[DFT-HSE06] corundum-type In2O3 (R-3c), (0001) surface, 4.8 Å film: theoretical bandgap energy = 2.6 eV; vs experimental value: bulk In2O3 (corundum (α), R-3c): optical gap = 3.7 eV
[SCAN] CdP2 (I4122): theoretical max. energy gap near E_F = 0.919 eV, theoretical energy gap between occupied and unoccupied states = 0.919 eV; vs experimental value: CdP2 (P43212): band gap = 2.06 eV (single crystal, 300 K)
[DFT (LDA)] Ga₃SeS₂ (No. 12), nanosheet, 1L: valence band maximum below the vacuum level = 6.1 eV
[WC] rutile-type MnF₂(001) surface, slab thickness = 9.9 Å (remark: not the ground state): max. atomic spin moment m_s = 4.477 μB
[DFT-PBEsol] TiN (P-6m2), (11-20) surface, 7.2 Å film: magnetization M = 0.1 μ_B/atom
[DFT-PBEsol] ordered Hg₀.₅Zn₀.₅S (No. 156): ΔE_f = -0.5 eV/atom
[DFT-PBEsol] As3SbSeTe5 (P1), I substituting for Te (site 4 of 5), 1 in 15: a = 4.090 Å, length of lattice vector b = 7.072 Å, c lattice constant = 9.891 Å, ⟨d⟩ from the doped site to its 6 NNs = 3.144 Å, per-atom volume change ΔV/V_0 = 0.731 %
[DFT-PBEsol] CsLuS2 (R-3m), (11-20) surface, 6.0 Å film: theoretical bandgap energy = 1.7 eV